First-principles data

rev-vdW-DF2 gives trigonal GaIn3Se2S2 [P3m1] (+1.5% biaxial strain in the (0001) plane) an average volume per atom of 28 Å3/atom.

DFT (r2SCAN) gives fluorite-type CoSi2 [Fm-3m] an average volume per atom of 13 Å3/atom. Measurements on CoSi2 (Fm-3m) find a volume of 12.87 Å³/atom (diffraction).